[DFT (LDA)] Al4N3P (Cm): direction-averaged hole mass mh (harmonic mean) = 0.379 m_e
[sX-LDA] LiBr (P42/mnm): computed band-gap energy = 5.55 eV; vs experiment: LiBr (Fm-3m): band gap 7.6 eV
[DD-PBE0+SOC] CaTeO4 (P2/c, no. 13): computed lowest direct bandgap = 4.930 eV
[DFT (LDA)] In3NSb2 (P3m1): E_form = 0.18 eV/atom
[DFT (r2SCAN)] ordered RhCd0.5Hg1.5 (Cmmm, no. 65), ε_[010] = -1.5%, uniaxial: lowest zone-center optical phonon frequency (negative if imaginary) = 60.92 cm-1
[OFR2] Hf8CN (Fm-3m, no. 225), fixed Ti8CN cell: mean density of states in a window of roughly ±0.2 eV centred on EF = 0.716 states/eV per atom
[DFT (PBEsol)] zinc-blende Si0.5Ge0.5, +3.6% [001]/[110] shear strain: lowest zone-center optical phonon frequency (negative if imaginary) = 399.9 cm-1, mean phonon thermal conductivity κph at a temperature of 300 K = 102.5 W/(m·K), average κL at 300 K (isotopically pure) = 139.7 W/(m·K)
[PET-MAD-S 1.6 (machine-learned potential)] Ti3GaC2 (P63/mmc): compression modulus = 156 GPa
[DFT (PBEsol)] In2AlGaP3As (Cm), +1% biaxial strain in the (010) plane (remark: doubtful): ε∞ (isotropic average) = 11.10, zero-frequency electronic refractive index (directional average) = 3.332
[SevenNet-0 (machine-learned potential)] Cu5Ge (R32): stiffness matrix element C44 = 24.47 GPa, Voigt-Reuss-Hill Poisson ratio ν_VRH = 0.406, polycrystalline longitudinal elastic wave velocity vl = 4.287 km s⁻¹, polycrystalline shear wave velocity = 1.709 km s⁻¹, Debye temperature (elastic) = 248.9 K
[r²SCAN+D3(BJ)] Ti6WO12 (R-3): net magnetic moment μ = 0.32 μB/atom
[DFT (r2SCAN)] HfSiC2 (Pmc21): E_form = -0.31 eV/atom
[DFT (r2SCAN)] SrPtAs2O8 (C2/m, no. 12) (remark: doubtful): me* = 1.61 m_e
[r²SCAN-L] AuInAg2 (P4mm, no. 99), fixed AuInSn2 cell: mean density of states in a window of roughly ±0.2 eV centred on EF = 0.355 states/eV per atom
[PET-MAD-S 1.6+D3(BJ) (machine-learned potential)] AuBiW2O8 (P-1) (remark: without LO-TO splitting): top zone-centre optical mode = 885 cm-1
[vdW-DF3-opt1] V3TiC4 (Cmmm): mean density of states in a window of roughly ±0.2 eV centred on EF = 0.511 states/eV per atom